Formula & Space group & System & Theory & Remark & Result & measured \\
\hline
TlPbI3 & Pnma & - & DFT-r2SCAN & - & atomic volume 41.8 Å³/atom & TlPbI3 (Cmcm): volume = 40.81 Å³/atom (diffraction) \\
Sr$_2$ScNbO$_6$ & P4/mcc & - & AM05 & doubtful: it includes the strain energy of another functional's geometry & total energy with respect to the I4/m-ordered phase 20.74 meV atom⁻¹ & - \\
NbAu$_4$ & I4/m & - & DFT-HSE06 & without LO-TO splitting & top zone-centre optical mode 164 cm^-1 & - \\
C$_{10}$H$_4$N$_2$S$_2$ & P2$_1$/c & (010) in-plane biaxial strain of +3% & r2SCAN+D3(BJ) & - & hole effective mass (harmonic mean over directions) 2.596 m₀ & - \\